CrCoS₂Br₂, ultrathin sheet by HSEsol -> total magnetic moment per atom 0.50 Bohr magnetons per atom
Ni₇Fe₃Mn₂ [Fmmm], +0.5% biaxial strain in the (001) plane by DFT-PBEsol -> total magnetic moment per atom 1.47 Bohr magnetons per atom
ZrRuPb₂O₆ [I4/m], on the lattice of Pb2RuTiO6 by RPBE -> total magnetic moment per atom 0.20 Bohr magnetons per atom
NiCuCaF₆ [P3̄1c] by DFT-r2SCAN -> total magnetic moment per atom 0.33 Bohr magnetons per atom
Ni₇Fe [Cmmm] by DFT-PBEsol -> total magnetic moment per atom 0.86 Bohr magnetons per atom
MnTiCa₂O₆ [Fm3̄m] by DFT-HSE06 (remark: not the ground state) -> total magnetic moment per atom 0.30 Bohr magnetons per atom
NiPtCo₂Fe₂ [Amm2], +2.4% biaxial strain in the (010) plane by DFT-PBEsol -> total magnetic moment per atom 1.60 Bohr magnetons per atom
Sn₃CrCsO₈ [Cm] by DFT-r2SCAN -> total magnetic moment per atom 0.23 Bohr magnetons per atom
IrCo [Pm], -2% biaxial strain in the (010) plane by DFT-PBE -> total magnetic moment per atom 0.78 Bohr magnetons per atom
Fe₂AsSb [Amm2] by revPBE -> total magnetic moment per atom 0.62 Bohr magnetons per atom
FeCo [Cmmm], +2.25% uniaxial strain along [001] by DFT-PBEsol -> total magnetic moment per atom 2.17 Bohr magnetons per atom; vs lab value: unstrained FeCo (ordered CsCl type, Pm-3m): saturation moment per atom = 2.5 μB (298 K, atomically ordered, approximate value)
RuHfSn₂O₆ [P4/mmm], at 8 GPa by revPBE -> total magnetic moment per atom 0.10 Bohr magnetons per atom
V₂NdPbO₅ [P4/mmm] by r2SCAN+rVV10 (remark: doubtful) -> total magnetic moment per atom 0.69 Bohr magnetons per atom
AgCeSb₂ [P4/nmm] by DFT-r2SCAN -> total magnetic moment per atom 0.18 Bohr magnetons per atom; vs lab value: saturation moment per atom = 0.1 μB (tetragonal ZrCuSi2 type, single crystal, 2 K, SQUID magnetometry)
NiMnF₄ [Cmmm], -2.4% uniaxial strain along [100] by PW91+U -> total magnetic moment per atom 0.50 Bohr magnetons per atom
AgCoMn₂Sb₂ [R3m], -3% uniaxial strain along [11-20] by DFT-PBE -> total magnetic moment per atom 1.34 Bohr magnetons per atom
Fe₃Ru₃Lu₂Si₄ [P2/m] by revPBE+U -> total magnetic moment per atom 0.36 Bohr magnetons per atom
Ni₂PtCo₉ [P4/mmm], +3% biaxial strain in the (001) plane by DFT (LDA) -> total magnetic moment per atom 1.35 Bohr magnetons per atom
FeV₃Zn₂O₈ [C2/m] by PBE+U -> total magnetic moment per atom 0.21 Bohr magnetons per atom
LaTm [P6̄m2] by DFT-PBE -> total magnetic moment per atom 0.56 Bohr magnetons per atom
FeRuBr₆, ultrathin sheet by DFT-HSE06 (remark: doubtful) -> total magnetic moment per atom 0.50 Bohr magnetons per atom
TiSi2 [Fm-3m] by DFT-r2SCAN -> total magnetic moment per atom 0.24 Bohr magnetons per atom
CuMnP [P4/nmm], -2.4% uniaxial strain along [100] by WC -> total magnetic moment per atom 0.00 Bohr magnetons per atom
CoTaB₂ [Pnma] by DFT-PBE -> total magnetic moment per atom 0.00 Bohr magnetons per atom
FeSrPO₅ [C2] by DFT-r2SCAN -> total magnetic moment per atom 0.21 Bohr magnetons per atom
Fe₃LaBa₂O₇ [Fmmm] by DFT-r2SCAN -> total magnetic moment per atom 0.08 Bohr magnetons per atom
VS₂ (vanadium disulfide), ultrathin sheet, -1.5% uniaxial strain along a shortest lattice vector by DFT (LDA) -> total magnetic moment per atom 0.00 Bohr magnetons per atom
CaMnBi2 [I-4m2], +1.5% uniaxial strain along [100] by DFT-PBEsol -> total magnetic moment per atom 0.00 Bohr magnetons per atom
CoRh [R3̄m] by DFT-PBEsol -> total magnetic moment per atom 0.89 Bohr magnetons per atom
CoIrMn₂ [C2/m], +3% biaxial strain in the (001) plane, other dimensions held by DFT-PBEsol (remark: not the ground state; doubtful) -> total magnetic moment per atom 0.55 Bohr magnetons per atom
Cr₂BaB₂O₇ [C2] by DFT-r2SCAN -> total magnetic moment per atom 0.00 Bohr magnetons per atom
Ni₂Hf [Fd3̄m], on the lattice of HfW2 by DFT-PBEsol -> total magnetic moment per atom 0.00 Bohr magnetons per atom